When Sb4S5 (space group P21) is calculated with r2SCAN+rVV10, the formation energy is -0.19 eV per atom.
We ran r2SCAN on monoclinic Na₂MgGeO₄ (space group Pc) and found that its formation energy is -2.22 eV per atom.
We ran r2SCANh on monoclinic W₁₇O₄₇ (space group P2/m) and found that its formation energy is -2.25 eV per atom.
When triclinic Ni₉O₁₀ (space group P1̄) is calculated with r2SCAN+U, the formation energy is -1.14 eV per atom.
We ran r2SCAN+rVV10 on TlSn2Se3 (space group P-3m1) and found that its formation energy is -0.45 eV per atom.
We ran r2SCAN on rhombohedral InGaO₂ (space group R3̄m) and found that its formation energy is -1.64 eV per atom.
We ran r2SCAN+rVV10 on orthorhombic Ca₅Ga₂As₆ (space group Pbam) and found that its formation energy is -1.14 eV per atom.
We ran r2SCAN+rVV10 on monoclinic Tl₃AsS₃ (space group Cm) and found that its formation energy is -0.06 eV per atom.
When Ba₂FeWO₆ double perovskite (space group Fm3̄m) is calculated with r2SCAN, the formation energy is -2.66 eV per atom.
When melilite-type Ba₂ZnGe₂O₇ is calculated with r2SCAN+U, the formation energy is -2.47 eV per atom.
When RbLiO (space group Pnma) is calculated with r2SCAN, the formation energy is -1.52 eV per atom.
We ran r2SCAN on orthorhombic YNiC₂ (space group Amm2) and found that its formation energy is -0.44 eV per atom.
We ran HSE06+D3 on Bi3In5Se12 (space group Ia-3d) and found that its formation energy is -0.47 eV per atom.
When Mn3(AsO4)2 (space group P21/c) is calculated with r2SCAN+U, the formation energy is -1.82 eV per atom. Experiment gives Mn3(AsO4)2 (phase not stated) a formation enthalpy of -2366.3 kJ/mol (single crystal, 298.15 K).
We ran r2SCAN+rVV10 on Zn2SiO4-III (space group Pnma) and found that its formation energy is -2.27 eV per atom. In experiments on Zn2SiO4 (R-3), the formation enthalpy is -1636.7 kJ/mol (298 K).
We ran r2SCAN on Heusler Ru₂NbAl and found that its formation energy is -0.75 eV per atom.
We ran r2SCAN on monoclinic NaNi₃O₆ (space group C2/m) and found that its formation energy is -1.18 eV per atom.
We ran r2SCAN on tetragonal Sr₂InTaO₆ (space group I4/m) and found that its formation energy is -2.97 eV per atom.
We ran r2SCAN on rhombohedral Sc₆ReO₁₂ (space group R3̄) and found that its formation energy is -3.41 eV per atom.
When orthorhombic Nb₅B₆ (space group Cmmm) is calculated with r2SCAN, the formation energy is -0.85 eV per atom.
We ran r2SCAN+rVV10 on monoclinic Ge₄SiSe₆ (space group Cc) and found that its formation energy is -0.18 eV per atom.
When orthorhombic Cu₂CdSiTeS₃ (space group Pmn2₁) is calculated with r2SCAN, the formation energy is -0.51 eV per atom.
We ran HSE06 on orthorhombic BaCaSn (space group Pnma) and found that its formation energy is -0.77 eV per atom.
When orthorhombic Ba₄Mn₃O₁₀ (space group Cmce) is calculated with r2SCAN+U, the formation energy is -2.61 eV per atom.
We ran r2SCAN on Li8CdTl3 (space group Cm) and found that its formation energy is -0.26 eV per atom.
When La3SbN2 (space group Pmmn) is calculated with r2SCANh, the formation energy is -1.59 eV per atom.
We ran r2SCAN on rock-salt cobalt(II) oxide (space group Fm3̄m) and found that its formation energy is -1.07 eV per atom. Measurements on CoO (Fm-3m) find a formation enthalpy of -237.9 kJ/mol.
We ran r2SCAN on HfSb (space group P213) and found that its formation energy is -0.61 eV per atom.
We ran r2SCAN+rVV10 on Sr2Bi4Ti5O18 (space group Aea2) and found that its formation energy is -2.76 eV per atom.
When triclinic Sc₇V₉O₂₄ (space group P1) is calculated with r2SCAN+U, the formation energy is -3.13 eV per atom.
When tetragonal Ga₄Te (space group I4/m) is calculated with r2SCAN+rVV10, the formation energy is 0.17 eV per atom.
When tetragonal Y₄PtAg₃ (space group P4/mmm) is calculated with r2SCAN, the formation energy is -0.57 eV per atom.